Calculated properties

formula & space group & case & theory & remark & WF [eV] & experimental value \\
\hline
HfZr$_2$N$_3$(010) slab & Immm & t$_{film}$ = 6.8 Å & DFT-r2SCAN & - & 2.01 & - \\
HfZrTaS6 & - & neutral S vacancy (next to 1 Hf and 2 Zr) in a sheet, 27-atom cell & DFT-PBEsol & doubtful: differences from other cells or methods may come from unequal k-meshes, smearings or other settings & 5.30 & - \\
W$_5$Mo(010) slab & Cmmm & t$_{film}$ = 6.8 Å & DFT-PBE & - & 4.83 & - \\
MnP-type NiSi & Pnma & (010) surface, 6.8 Å film & DFT-PBE & - & 4.77 & NiSi (Pnma): work function = 4.84 eV \\
Fe4Ni & - & (001) film, about 7 Å thick, with Ru for the outermost Fe & DFT-PBE & - & 4.52 & - \\
HfWO$_4$(010) slab & Pmmm & t$_{film}$ = 3.4 Å & DFT-PBEsol & - & 4.64 & - \\
AlZr(11-20) slab & P-6m2 & t$_{film}$ = 6.1 Å & optB86b-vdW & - & 3.33 & - \\
MnFe2Co & Imm2 & (010) surface, 4.0 Å film & DFT-r2SCAN & - & 4.70 & - \\
GeSb$_2$SeTe$_3$ & R3m & nanosheet, 2-layer stack & DFT-HSE06 & doubtful: the step to a band edge, which was taken from another method's bands, may not hold here & 6.15 & - \\
BaPtSi$_3$(100) slab & I4mm & t$_{film}$ = 6.6 Å & DFT-PBEsol & - & 3.72 & - \\
YNi$_2$Si$_2$(100) slab & I4/mmm & t$_{film}$ = 6.0 Å & DFT-r2SCAN & - & 4.25 & - \\
rhombohedral ZnIn2S4 & R3m & sheet, 2 layers & PBE+D3(BJ) & doubtful & 6.86 & - \\
MnFe$_2$Co$_2$(010) slab & Imm2 & t$_{film}$ = 3.5 Å & DFT (LDA) & - & 4.58 & - \\
Hf$_3$TiNb$_2$N$_6$(100) slab & C2/m & t$_{film}$ = 13.4 Å & DFT-r2SCAN & - & 2.40 & - \\
fcc Cu(001) slab & - & t$_{film}$ = 5.4 Å & DFT-r2SCAN & - & 4.66 & work function = 4.59 eV (fcc, single crystal, (001) face) \\
Ta$_2$AsP(11-20) slab & P-6m2 & t$_{film}$ = 5.0 Å & DFT-PBEsol & - & 4.50 & - \\
GaSe & - & neutral Ga vacancy (V$_{\mathrm{Ga}}$) in a sheet, 36 atoms per supercell & DFT-PBEsol & - & 5.68 & - \\
W(111) slab & Im-3m & t$_{film}$ = 6.4 Å & DFT-r2SCAN & - & 4.09 & work function = 4.39 eV (single crystal, (111) face, Nichols data set) \\
Nb$_3$AsP$_2$(010) slab & Imm2 & t$_{film}$ = 15.2 Å & AM05 & - & 4.27 & - \\
HfNbO4 & P21/c & (001) surface, 5.3 Å film & BLYP & - & 4.06 & - \\
FeSe & P4/nmm & nanosheet, 2-layer stack & DFT-PBEsol & doubtful & 4.38 & FeSe (P4/nmm): work function = 5.05 eV (on the (001) face, by laser photoemission, on a cleaved crystal) \\
MnCoS$_2$(10-10) slab & P-3m1 & t$_{film}$ = 5.7 Å & DFT-PBEsol & - & 5.17 & - \\
VPtNi & Imm2 & (010) surface, 9.1 Å film & RPBE & - & 4.09 & - \\
NiCu$_3$(110) slab & Pmmm & t$_{film}$ = 6.2 Å & DFT-PBE & - & 4.87 & - \\
orthorhombic PdSe$_2$(100) slab & - & t$_{film}$ = 6.3 Å & DFT-PBEsol & - & 5.26 & PdSe2 (puckered pentagonal layered, Pbca): work function = 4.88 eV (film, 20 layers, Kelvin probe force microscopy) \\
ThCu$_2$(10-11) slab & P6/mmm & t$_{film}$ = 10.1 Å & DFT-PBEsol & - & 3.24 & - \\
Nb$_2$Mo$_3$ & - & (100)-oriented slab, t$_{film}$ ≈ 13 Å, surface ∥ parent {211}_cubic & DFT-r2SCAN & - & 4.00 & - \\
PtNiGeSi(110) slab & P4mm & t$_{film}$ = 9.5 Å & DFT-PBE & - & 4.88 & - \\
AlSb & - & (100)-oriented slab, thickness t ≈ 14 Å & DFT-PBE & - & 4.07 & - \\
PtNi$_2$CuAl$_6$(11-20) slab & P3m1 & t$_{film}$ = 4.1 Å & r2SCAN+rVV10 & - & 4.74 & - \\
MoReSe$_4$ & Cm & nanosheet, 1 layer thick & PBE+D3(BJ) & - & 4.32 & - \\
In$_3$NPAs(100) slab & Imm2 & t$_{film}$ = 6.0 Å & DFT-PBEsol & - & 4.71 & - \\